Computed values

Al3PAsSb [Cm] was studied in PBEsol, where its volume equals 24.0 Å³/atom.

tetragonal Br4 Cs1 Mg1 Rb1 [I4mm, tetragonal] was studied in r²SCAN, where its highest zone-centre vibration of the computed cell equals 213.1 cm⁻¹.

Within r²SCAN, rhombohedral Cs1 P3 Zn4 [R-3m, rhombohedral] is found to have a volume of 21.4 Å³/atom. As measured, Cs1 P3 Zn4 (P4/mmm) has a volume of 21.56 Å³/atom (200 K, diffraction).

bromellite (BeO) (under uniaxial strain of +1% in the [11-20] direction) was studied in LDA, where its calculated smallest direct gap equals 7.564 eV. In experiments on unstrained BeO (P63mc), the band gap is 10.6 eV.